Computed values

According to r²SCAN+rVV10, Li$_\text{Hf}$ in Th3P4-type Hf$_{3}$N$_{4}$ (1 in 12) has a calculated widest gap near the Fermi level of 1.730 eV and a calculated gap between filled and empty levels of 0.000 eV. Measurements on undoped Hf3N4 (cubic (c-Hf3N4), I-43d) find a band gap of 1.8 eV.

At the HSE06 level, Tl$_\text{K}$ in Rb$_{2}$KRhF$_{6}$ (rubidium potassium rhodium fluoride) [Fm$\bar{3}$m, no. 225] (1 in 4) shows a calculated widest gap near the Fermi level of 4.578 eV and a calculated gap between filled and empty levels of 4.578 eV.

At the TASK level, O$_\text{N}$ (site 2 of 4) in Ga$_{2}$Al$_{5}$N$_{7}$ (gallium aluminum nitride) [Imm2, no. 44] (7.14% O) (remark: doubtful: the cells may differ in a second way, such as a distortion that only some of them made, so their differences needn't come from the stated change) shows a calculated widest gap near the Fermi level of 2.745 eV and a calculated gap between filled and empty levels of 0.537 eV.

At the rVV10 level, Br$_\text{S}$ (site 3 of 3) in ordered MoS$_{1.5}$Se$_{0.5}$ [P$\bar{6}$m2, no. 187] (1 in 18) (remark: doubtful: the moment doesn't fit the electron count, so bands are partly filled on this k-mesh) shows a calculated widest gap near the Fermi level of 0.413 eV and a calculated gap between filled and empty levels of 0.000 eV. In experiments on MoS1.5Se0.5 (alloy, P63/mmc), the optical gap is 1.79 eV (1 layer, photoluminescence).

At the HSE06 level, ordered PbS$_{0.625}$Se$_{0.375}$ [Cm, no. 8] shows a calculated widest gap near the Fermi level of 0.825 eV and a calculated gap between filled and empty levels of 0.825 eV.

At the AM05 level, V$_\text{K}^{0}$ in KNa$_{2}$Ag$_{3}$P$_{2}$ (potassium sodium silver phosphide) [R$\bar{3}$m, no. 166] (32-atom cell) shows a calculated widest gap near the Fermi level of 0.709 eV and a calculated gap between filled and empty levels of 0.000 eV.

According to r²SCAN0, Rh$_\text{As}$ (3-fold site) in α-As$_{2}$Te$_{3}$ [C2/m, no. 12] (1 in 12) (remark: doubtful: the k-mesh, or the interpolation on it, may be too coarse) has a calculated widest gap near the Fermi level of 1.656 eV and a calculated gap between filled and empty levels of 1.656 eV. As measured, undoped As2Te3 (monoclinic, C2/m) has a band gap of 1.0 eV (0 K).

At the PBEsol level, ordered Ba$_{0.8}$Ca$_{0.2}$F$_{2}$ [I4/m, no. 87] shows a calculated widest gap near the Fermi level of 6.744 eV and a calculated gap between filled and empty levels of 6.744 eV.

According to HSE06, Ga$_{3}$VO$_{7}$ (gallium vanadium oxide) [R3m, no. 160] has a calculated widest gap near the Fermi level of 4.950 eV and a calculated gap between filled and empty levels of 4.950 eV.

At the HISS level, P$_\text{Sb}$ (site 3 of 3) in ordered InAs$_{0.5}$Sb$_{0.5}$ [Pm, no. 6] (1 in 6) shows a calculated widest gap near the Fermi level of 0.497 eV and a calculated gap between filled and empty levels of 0.497 eV. As measured, InAs0.5Sb0.5 (alloy, zinc blende, F-43m) has a band gap of 0.11 eV (film, 5 K, magneto-infrared transmission).

According to HISS, P$_\text{N}$ (2-fold site) in AgC$_{2}$N$_{2}$H$_{4}$S [P$\bar{1}$, no. 2] (1 in 12) has a calculated widest gap near the Fermi level of 3.743 eV and a calculated gap between filled and empty levels of 3.743 eV.

At the GW (G₀W₀@HSE06) level, Cs$_\text{Rb}$ (4-fold site) in Rb$_{2}$PdO$_{2}$ (rubidium palladium oxide) [Cmc2$_{1}$, no. 36] (1 in 12) shows a calculated widest gap near the Fermi level of 3.825 eV and a calculated gap between filled and empty levels of 3.825 eV.